Simulation summary

scheelite-type europium(II) tungstate by revPBE+D3 (remark: D3 may have made this false) → computed band gap 0.18 eV
double perovskite tricalcium tungstate by PBE0 → computed band gap 5.53 eV; vs expt.: band gap 3.6 eV (powder, diffuse reflectance)
spinel ZnSc$_{2}$S$_{4}$, structure from r2SCAN relaxation by QSGW → computed band gap 2.48 eV; vs expt.: band gap 2.1 eV (powder, 300 K, optical)
SnP$_{2}$S$_{6}$ in No. 146, structure from r2SCAN with the rVV10 vdW correction by G0W0@PBE → computed band gap 2.23 eV; vs expt.: band gap 2.3 eV (layered rhombohedral R3, single crystal, UV-Vis-NIR transmission)
LiMgPO4 in Pnma by HSEsol → computed band gap 7.63 eV
CuCd(SeO$_{3}$)$_{2}$ in No. 14, structure from r2SCAN relaxation by r²SCANh → computed band gap 3.25 eV
Pb2(VO)3(SeO3)5 in Pnma by revPBE+D3 (remark: D3 may have made this false) → computed band gap 1.21 eV; vs expt.: Pb2(VO)3(SeO3)5 (orthorhombic): band gap 3.14 eV
rhombohedral CsGeCl3 in R3m, on the r2SCAN+rVV10 structure by CAM-B3LYP → computed band gap 5.14 eV
Rb$_{3}$Ta$_{2}$AsS$_{11}$ in No. 9 by HSE06 → computed band gap 2.87 eV; vs expt.: optical gap 2.21 eV (powder, electronic absorption spectroscopy)
europium osmium antimonide (EuOs$_{4}$Sb$_{12}$) in No. 204 by r²SCAN, corrected for spin-orbit coupling → computed band gap 0.00 eV
cesium manganese bromide (CsMnBr$_{3}$) in No. 194 by HSE06+D3 → computed band gap 4.75 eV
monoclinic chromium(II) sulfide by HSE06 → computed band gap 2.00 eV
tetragonal CsAuI3 perovskite in I4/mmm, on the r2SCAN+rVV10 structure by r²SCAN0 → computed band gap 1.34 eV; vs expt.: optical gap 1.31 eV (distorted perovskite, optical reflectivity)
BiVO$_{2}$(SeO$_{3}$)$_{2}$ in No. 14 by B3LYP (remark: it relaxed far from the starting structure) → computed band gap 4.51 eV
barium tantalum oxide (Ba$_{5}$Ta$_{4}$O$_{15}$) in No. 164 by r²SCAN0 → computed band gap 5.73 eV; vs expt.: band gap 4.06 eV (undoped)
Fe2GeO4 in Fd-3m, on the r2SCAN+U structure by PBE0 → computed band gap 2.89 eV; vs expt.: optical gap 2.3 eV (spinel, single crystal, approximate, optical absorption edge)
Bi4O3(BO3)2 in P21/c by HSE06 → computed band gap 4.09 eV; vs expt.: band gap 3.02 eV
pyrite-type silicon diarsenide by r²SCAN0 → computed band gap 0.00 eV
Ca3Al2Si3O12 in Ia-3d by HSE06 → computed band gap 7.06 eV
BaHgSe2 in Pmc21, on the r2SCAN+rVV10 structure by r²SCAN0 → computed band gap 2.33 eV; vs expt.: band gap 1.56 eV (optical diffuse reflectance spectroscopy)
wolframite-type magnesium tungstate in No. 13, structure from r2SCAN relaxation by HSE06 with spin-orbit coupling → computed band gap 4.87 eV; vs expt.: optical gap 4.17 eV (at an unstated temperature, by ultraviolet–visible spectroscopy, on a sample made by solid-state reaction)
Rb5Li6B11O22 in C2, on the r2SCAN structure by QSGW → computed band gap 9.51 eV
Cs2HgSn3Se8 in P212121, on the r2SCAN+rVV10 structure by PBE0 → computed band gap 2.52 eV; vs expt.: band gap 1.96 eV (orthorhombic)
Ni2Mo3O8 in P63mc, on the r2SCAN+U structure by B3LYP → computed band gap 2.97 eV; vs expt.: band gap 1.7 eV (polar hexagonal A2Mo3O8 (kamiokite type), single crystal, optical transmittance)
yttrium nickel antimonide (YNiSb) in No. 216 by HSEsol → computed band gap 0.45 eV
akimotoite (MgSiO3) in R-3 by HSE06 → computed band gap 8.19 eV; vs expt.: MgSiO3 (enstatite, Pbca): band gap 8.8 eV (300 K, normal-incidence specular reflectance)
C12A7 (Ca$_{12}$Al$_{14}$O$_{33}$) in No. 82, structure from r2SCAN relaxation by B3LYP → computed band gap 3.52 eV; vs expt.: Ca12Al14O33 (C12A7, I-43d): band gap 7.0 eV
perite (PbBiO$_{2}$Cl) by r²SCANh → computed band gap 3.20 eV; vs expt.: optical gap 2.45 eV (at an unstated temperature, by diffuse reflectance, on a powder)
barium yttrium indium telluride (Ba$_{2}$YInTe$_{5}$) in No. 36, structure from r2SCAN with the rVV10 vdW correction by r²SCANh → computed band gap 1.53 eV; vs expt.: band gap 1.36 eV (powder, diffuse reflectance)
cesium tetrachlorocuprate (Cs$_{2}$CuCl$_{4}$) in No. 62 by PBE0 → computed band gap 3.47 eV
barium indium selenide (Ba$_{2}$In$_{2}$Se$_{5}$) in No. 61, structure from r2SCAN with the rVV10 vdW correction by HSE06 with spin-orbit coupling → computed band gap 2.27 eV
barium tantalum selenide (Ba$_{3}$Ta$_{2}$Se$_{9}$) in No. 14, structure from r2SCAN with the rVV10 vdW correction by B3LYP (remark: it relaxed far from the starting structure) → computed band gap 2.35 eV; vs expt.: band gap 1.6 eV (monoclinic Ba3TM2Se9 type, powder, 298 K, UV-vis diffuse reflectance)